First-principles data

crystal & space group & system & functional & remark & computed bandgap energy [eV] & lab value \\
\hline
HKS & P21/m, no. 11 & - & HSE06 hybrid DFT & - & 4.41 & - \\
LiNaGeF6 & P312 & - & HSE06 hybrid DFT & - & 8.81 & - \\
2H-AlCuO2 & P63/mmc, no. 194 & uniaxial [1-100] strain of -4.5%, laterally clamped & MS-B86bl & - & 1.95 & - \\
K2NiF4-type O4Sr2V & - & - & optB88-vdW & - & 0.00 & O4Sr2V (I4/mmm): band gap = 0.2 eV (film, optical conductivity) \\
NbIrNiZn & I-4m2 & - & r2SCAN meta-GGA & - & 0.00 & - \\
HfInNb3Pd & P1, no. 1 & - & rMS-RPBEl & - & 0.00 & - \\
Zn2SnTe2Se2 & P2 & at 6 GPa & HISS & doubtful: the k-points may have missed a band edge, or a crossing of bands & 0.82 & - \\
CuLi5O4 & C2/m, no. 12 & (100)-plane biaxial strain: -1.5%, cell clamped out of plane & DFT (PBEsol) & - & 1.06 & - \\
CaO2 & Immm, no. 71 & at 2.5 GPa & HSE06 hybrid DFT & - & 4.09 & - \\
cubic CaFeO3 & Pm-3m & on the lattice of SrFeO3 & HSE06 hybrid DFT & - & 0.00 & - \\
CsCl-type AuZn & - & - & HSE06 hybrid DFT & - & 0.00 & band gap = 0 eV (CsCl type, a metal, no gap) \\
MgZrZn2 & Fm-3m & - & HSE06 hybrid DFT & - & 0.00 & - \\